Simulation summary

crystal, space group, system, experiment, functional, remark, theoretical band gap [eV]
Hf2MgN4Zn, "C2, monoclinic", -, -, DFT (r2SCAN), -, 2.78
GeO2 (germanium dioxide), "Cc, monoclinic", "(010) face, 8.9 Å film", "bulk GeO2 (rutile, P42/mnm): band gap 4.68 eV (10 K, optical absorption)", DFT (r2SCAN), "doubtful: the cells may differ in a second way, such as a distortion that only some of them made, so their differences needn't come from the stated change", 3.72
S6Ti2W, "P-31m, trigonal", -, -, hybrid DFT (HSE06), -, 0.00
In4Si, "P-1, triclinic", -, -, hybrid DFT (HSE06), -, 0.00
YbIn, Pm-3m, -, -, hybrid DFT (HSE06), -, 0.00
AlSnV6, "Pm-3, cubic", -, -, HISS, -, 0.00
CdSn2I6, C2/m, "sheet, 1 layer", -, HSE06+D3, -, 2.68
Ge2STe, R3m, -, -, revTPSS, -, 0.35